Crystal; Symmetry; System; Functional; Remark; Result; experimental value
HfZrTiRuN4; P2/m; -; PET-OMAD-S (machine-learned potential); -; cell volume per atom 10.4 A^3/atom; -
HfGe3O8; P2; -; DFT (r2SCAN); -; cell volume per atom 9.9 A^3/atom; -
intermetallic TiIr2Ga; I4/mmm; -1% uniaxial strain along [001]; hybrid DFT (HSE06); -; "density of states N(E) averaged over approximately EF ± 0.2 eV 0.190 states/eV per atom; ⟨vF⟩ 9.083 10⁵ m/s; energy relative to the unstrained structure 1.300 meV per atom; uniaxial stress (tension positive) -2.885 GPa"; -
intermetallic ZrCuAl; Imma; -; DFT (PBEsol); -; density of states N(E) averaged over approximately EF ± 0.2 eV 1.147 states/eV per atom; -
PbHgSSe; P2/m; at 4.5 GPa; DFT (PBEsol); doubtful: the reference from which the result counts may be unsound; volumetric change -32.26 %; -
lead cadmium selenide (PbCdSe2); I-42d; -; DD-RSH-CAM; -; calculated direct gap Eg,dir 2.356 eV; -
barium strontium oxide (BaSr5O6); C2/m; -; HSE06+BSE; -; index of refraction n at a wavelength of 589 nm accounting for electron-hole attraction 2.027; -
rubidium potassium niobium oxide (Rb2KNbO4); I-42m; -; DFT (PBEsol); -; "unit cell dimension a 5.665 Å; lattice parameter c 11.44 Å; ρ 3.318 g/cm3; average distance from each atom to its closest neighbor 2.178 Å"; -
europium manganese hydride (Eu2MnH6); P-3m1; on the lattice of Eu2MgH6; DFT (PBEsol); -; total magnetic moment per atom 1.63 μ_B/atom; -
intermetallic Ag7Cd; Fm-3m; -; SCAN+rVV10; -; formation energy from the elements -0.03 eV per atom; -
titanium tungsten niobium carbide (TiWNbC3); P3m1; -; MS2; -; cell volume per atom 10.5 A^3/atom; -
molybdenum palladium telluride (MoPdTe4); Cm; -; r2SCAN+rVV10; -; "ρ 7.800 g/cm3; average distance from each atom to its closest neighbor 2.679 Å; unit cell dimension a 13.84 Å; b-axis lattice constant 3.734 Å; lattice parameter c 6.504 Å; conventional-cell β 115.5 °"; -
Pb2SeTe; Pmn21; on the lattice of Sn2SeTe; hybrid DFT (HSE06); -; calculated direct gap Eg,dir 0.534 eV; unstrained PbSe0.5Te0.5 (alloy, Fm-3m): band gap = 0.3 eV (300 K, optical gap)
intermetallic Pt3AlNi4; Pmm2; -; MACE-MPA-0 (machine-learned potential); -; cell volume per atom 13.2 A^3/atom; -
hexagonal InGaO3; P63/mmc; +2.25% shear strain between [11-20] and [0001]; DD-r2SCANH; -; calculated direct gap Eg,dir 4.347 eV; unstrained InGaO3 (β-Ga2O3 type, C2/m): band gap = 3.3 eV (approximate)
lead tin cadmium selenide (PbSnCd2Se4); R3m; on the lattice of PbSnZn2Se4; DFT (r2SCAN); -; "average distance from each atom to its closest neighbor 2.831 Å; mean bond length between the Cd site and its 6 nearest neighbours 2.785 Å"; -
intermetallic TaNbWMo; F-43m; +1.5% uniaxial strain along [001]; MS1; -; "density of states N(E) averaged over approximately EF ± 0.2 eV 0.602 states/eV per atom; ⟨vF⟩ 7.801 10⁵ m/s; energy relative to the unstrained structure 2.805 meV per atom; uniaxial stress (tension positive) 3.916 GPa"; -
strontium rhodium phosphide (SrRh4P3); P4/mmm; +3.6% shear strain between [110] and [001]; SCAN; -; density of states N(E) averaged over approximately EF ± 0.2 eV 0.326 states/eV per atom; -
niobium titanium tin sulfide (NbTi2SnS8); P3m1; -; hybrid DFT (HSE06); -; calculated VBM–CBM gap 0.00 eV; -
ruthenium germanide (Ru3Ge4); C2/m; -; DFT (r2SCAN); -; calculated VBM–CBM gap 0.00 eV; -
intermetallic EuCu2Ga2; P4/nmm; -; DFT (PBEsol); -; lowest optical phonon frequency at Γ (imaginary shown as negative) 45.77 cm⁻¹; -
Ti2Ni3Rh3; R-3m; -; PET-OMat-S (machine-learned potential); -; "c44 97.10 GPa; Poisson's ratio νH in the Hill approximation 0.281; polycrystalline longitudinal sound velocity 6.223 km/s; aggregate shear-wave velocity VS 3.433 km/s; elastic-constant Debye temperature TD 483.3 K"; -
magnesium cadmium tin selenide (Mg2CdSnSe4); C2; -; DFT (r2SCAN); -; formation energy from the elements -0.94 eV per atom; -
intermetallic Nb5V2; I4/mmm; -3.6% biaxial strain in the (001) plane; SevenNet-l3i5 (machine-learned potential); -; cell volume per atom 16.6 A^3/atom; -
Al4GaB3P8; Cm; -; DFT (PBEsol); -; electron effective mass m* 0.36 m_0; -
cobalt platinum nickel silicide (CoPt3Ni2Si3); Imm2; +0.5% uniaxial strain along [001]; DFT (r2SCAN); -; cell volume per atom 13.4 A^3/atom; -
PbCaSeO6; P312; -; WC; doubtful: it includes the strain energy of another functional's geometry; formation energy from the elements -1.30 eV per atom; -
intermetallic PdAu4Ag3; I4/mmm; -1.2% biaxial strain in the (001) plane; hybrid DFT (HSE06); -; cell volume per atom 17.1 A^3/atom; -
C6H16Al2Cl4N2; P-1; at 1 GPa; DSH; -; calculated VBM–CBM gap 9.20 eV; -
AlB4NP4; R3m; at 5 GPa; DFT (PBEsol); -; density of states N(E) averaged over approximately EF ± 0.2 eV 0.191 states/eV per atom; -
C14H18Ag2Cl4N2; C2/m; -1.5% biaxial strain in the (001) plane; HSE06+D3; -; "calculated direct gap Eg,dir 1.669 eV; energy relative to the unstrained structure 0.383 meV per atom; average of the two in-plane principal stresses (tension taken as positive) -0.402 GPa"; -
krypton; Fm-3m; at 3 GPa; B3LYP; -; calculated VBM–CBM gap 9.17 eV; Kr (solid) at ambient pressure: band gap = 11.6 eV (between occupied and unoccupied single-particle bands)